First-principles data

Task: estimate the r2SCAN meta-GGA result for cubic Zr4Ge3 (space group I-43d).
Answer: elastic shear modulus 67 GPa and modulus of elasticity 172 GPa

Q: What does r2SCAN meta-GGA give for the (001) surface of CeSi (space group I41/amd) (slab: large)?
A: The N adsorption energy (r2SCAN) is -1.45 eV.

Q: What does r2SCAN, with faces that a learned potential relaxed and DFT didn't give for trigonal Zr6Li3O2 (space group P-3m1)?
A: The formation energy of a 5 nm nanoparticle from MLIP-relaxed slabs (no DFT relaxation) is -0.853 eV/atom.

Task: estimate the r2SCAN meta-GGA result for orthorhombic AgYF4(001) (space group Pnma).
Answer: E_surf 0.48 J/m2

Q: What does r2SCAN meta-GGA give for trigonal Ti3C2N(01-12) (space group P-3m1)?
A: The work function is 3.68 eV.

Task: estimate the r2SCAN meta-GGA result for V(O)[0] in monoclinic TiAs2O7 (titanium pyroarsenate) (space group C2/c) (O-rich).
Answer: E_form 1.84 eV

Task: estimate the HSE06 hybrid DFT result for rhombohedral MoV3Ta3Se14 (space group R3).
Answer: theoretical smallest direct gap 0.74 eV

Q: What does HSE06 hybrid DFT give for hexagonal AlAsO3 (aluminum arsenite) (space group P6_322)?
A: The theoretical smallest direct gap is 5.55 eV.

Q: What does r2SCAN meta-GGA give for orthorhombic In7Pd22V3 (space group Cmmm)?
A: The incompressibility is 158 GPa.

Task: estimate the r2SCAN meta-GGA result for hexagonal AlFe2Ta4(20-21) (space group P6/mmm).
Answer: E_surf 2.78 J/m2

Task: estimate the r2SCAN+rVV10 result for α-titanium phosphate (Ti(HPO4)2·H2O).
Answer: crystallographic density Dx 2.72 g/cc, energy relative to competing phases -15 meV atom⁻¹ and atomisation energy per atom 5.06 eV/atom
Measurements on it find a density of 2.61 g/cm³ (α).

Q: What does r2SCAN meta-GGA give for monoclinic Ru2Sc2Tm3 (space group C2/c)?
A: The enthalpy of formation is -0.41 eV/atom.

Q: What does r2SCAN meta-GGA give for orthorhombic CoHo2Ge6 (space group Cmce)?
A: The incompressibility is 102 GPa.

Task: estimate the HSE06 hybrid DFT result for rhombohedral Ca3(AsO4)2 (tricalcium arsenate) (space group R-3c).
Answer: theoretical bandgap energy 4.77 eV

Task: estimate the DFT (PBEsol) result for trigonal Ti3C(0001) (space group P-3m1).
Answer: work function 4.70 eV

Task: estimate the r2SCAN meta-GGA result for triclinic ReLaBa2O6 (space group P-1) (remark: the magnetic order is undecided).
Answer: net magnetic moment μ 0.00 Bohr magnetons per atom

Task: estimate the r2SCAN meta-GGA result for tetragonal Ni4DyAs2 (space group P4_2/mnm).
Answer: average volume per atom 13.8 Å3/atom

Task: estimate the r2SCAN+rVV10 result for monoclinic AuCu3Cs4Si4S12 (space group C2).
Answer: average volume per atom 27.2 Å3/atom

Task: estimate the r2SCAN meta-GGA result for delta-niobium mononitride.
Answer: average volume per atom 10.7 Å3/atom
As measured, it has a volume of 10.52 Å³/atom (diffraction).

Task: estimate the r2SCAN meta-GGA result for orthorhombic ScVO4 (scandium vanadate) (space group Cmcm).
Answer: crystallographic density Dx 3.40 g/cc and atomisation energy per atom 6.47 eV/atom
In experiments on ScVO4 (I41/amd), the density is 3600 kg/m³.

Task: estimate the r2SCAN+rVV10 result for rhombohedral Li2Na3KSb2 (space group R-3m).
Answer: net magnetic moment μ 0.00 Bohr magnetons per atom

Q: What does r2SCAN+rVV10 give for monoclinic Ga3HgMgAs3Se2 (space group Cm)?
A: The net magnetic moment μ is 0.00 Bohr magnetons per atom.

Task: estimate the HSEsol result for trigonal AuY2KO4 (space group P-3m1).
Answer: theoretical bandgap energy 3.61 eV

Q: What does G0W0 with spin-orbit coupling give for As4O6 (space group P63/mmc)?
A: The theoretical bandgap energy is 6.62 eV.
In experiments on As4O6 (phase not stated), the band gap is 4.0 eV.

Task: estimate the r2SCAN, against HSE06's band edges result for As(Se) in orthorhombic BeZnSe2 (space group Pna2_1).
Answer: EA − EV 0.88 eV, depth ΔE of the deepest defect level from the closer of Ec and Ev 0.88 eV, photon energy at the acceptor emission maximum 2.39 eV and classical barrier for nonradiative carrier capture 3.83 eV

Task: estimate the r2SCAN meta-GGA result for monoclinic BaHSi2B2O8F (space group Cm).
Answer: average volume per atom 10.5 Å3/atom

Q: What does r2SCANh give for triclinic W4UTe11O48 (space group P-1)?
A: The enthalpy of formation is -1.39 eV/atom.

Task: estimate the HSE06 hybrid DFT result for tetragonal TiCaN2 (space group I-42d).
Answer: theoretical smallest direct gap 3.83 eV

Q: What does r2SCAN meta-GGA give for rhombohedral Bi4CuNiMg2Sm2(01-18) (space group R3m) (remark: on the second side of (01−18), next to Ni and Sm)?
A: The H2 dissociated-state energy with the fragments next to each other (r2SCAN meta-GGA) is -0.64 eV.

Q: What does r2SCAN meta-GGA give for Zr6C5As2 (space group P-3m1)?
A: The theoretical bandgap energy is 0.00 eV.

Task: estimate the r2SCAN+rVV10 result for trigonal BiSb2Te3 (space group P-3m1).
Answer: incompressibility 33 GPa

Task: estimate the r2SCAN meta-GGA result for trigonal Ga4ZnNi4Co3 (space group P3m1) (remark: the magnetic order is undecided).
Answer: net magnetic moment μ 0.43 Bohr magnetons per atom